Computed values

r²SCAN predicts that Rb2KInF6 [P42/mmc] has a total magnetic moment per atom of 0.00 μB/atom.

r2SCAN+rVV10 gives orthorhombic Zn2CdSe3 [Cmc21] a −ΔE_rxn for O2 uptake of 3.37 eV per molecule and a gravimetric O2 uptake in the first step of 6.7 %.

r2SCAN+rVV10 predicts that UPdPt2 [P4/mmm] has an E_form of -0.80 eV atom⁻¹.

r2SCAN+rVV10 gives NiGeSe3 [R-3] a ρ of 5.80 g/cm3, an energy relative to competing phases of 78 meV/atom, a cohesive energy per atom of 3.67 eV atom⁻¹ and a DOS at EF of 0.35 per eV per atom.

GGA-PBE gives tetragonal Au2GdSi2 [I4/mmm] a total magnetic moment per atom of 0.00 μB/atom.

r2SCAN+rVV10 predicts that monoclinic UPaO4Cl2 [Cm] has a calculated band gap of 1.22 eV.

r2SCAN+U predicts that tetragonal FeCu2I4 [I-42m] has a total magnetic moment per atom of 0.00 μB/atom.

r²SCAN gives tetragonal FeZn3S4 [P-4m2] a ρ of 4.05 g/cm3, an energy relative to competing phases of 20 meV/atom and a cohesive energy per atom of 3.47 eV atom⁻¹.

r2SCAN+rVV10 predicts that monoclinic OsCrBr8 [P2] has a total magnetic moment per atom of 0.00 μB/atom.

r²SCAN predicts that rhombohedral SnZn2Sr2N4 [R-3m] has a total magnetic moment per atom of 0.00 μB/atom.

r2SCAN+U gives tetragonal RuFeSr3O7 [I4mm] a mean atomic volume of 13.2 Å³/atom.

HSEsol predicts that cubic NaKCsSb [F-43m] has a calculated minimum vertical gap between the valence and conduction bands of 1.54 eV, a ρ of 3.75 g/cm3 and an energy relative to competing phases of 33 meV/atom.

GGA-PBE gives tetragonal K2PdCl4 (potassium tetrachloropalladate) [P4/mmm] a mean atomic volume of 31.0 Å³/atom. Experimentally, it has a volume of 28.77 Å³/atom (diffraction).

r²SCAN predicts that tetragonal Sr5Ge3 [I4/mcm] has a ρ of 4.14 g/cm3, an energy relative to competing phases of 7 meV/atom, a cohesive energy per atom of 3.24 eV atom⁻¹ and a DOS at EF of 0.25 per eV per atom.

r2SCAN with spin-orbit coupling predicts that orthorhombic AlCuRb4Te4 [I222] has a valley splitting energy at the top of the valence band with the r2SCAN meta-GGA of 0.000 meV.

r²SCAN gives orthorhombic Cu2NiC3N3 [Cmc21] a max. atomic moment of 0.89 μ_B, a μ0M of 0.00 T and an energy advantage of parallel spin alignment over the best alternative arrangement of -5 meV per magnetic atom.

r2SCAN+rVV10 predicts that tetragonal AgPN2 [I-4m2] has an E_form of -0.10 eV atom⁻¹.

HSE gives Sr2Lu6O11 [Cmcm] a calculated band gap of 3.03 eV.

r²SCAN gives monoclinic ZnMg8Ce [C2/m] an E_form of -0.01 eV atom⁻¹.

r²SCAN predicts that Co2IrPd2 [P-6m2] has an E_form of 0.03 eV atom⁻¹.

HSEsol predicts that C1b AgMgAs has a total magnetic moment per atom of 0.00 μB/atom.

r²SCAN predicts that NaY(CO3)2 [P-4m2] has a mean atomic volume of 17.8 Å³/atom.

r2SCAN+rVV10 gives Bi3O2ClF4 [P-1] a mean atomic volume of 16.7 Å³/atom.

r²SCAN predicts that orthorhombic Ta2ZrSi6 [C222] has an E_form of -0.48 eV atom⁻¹.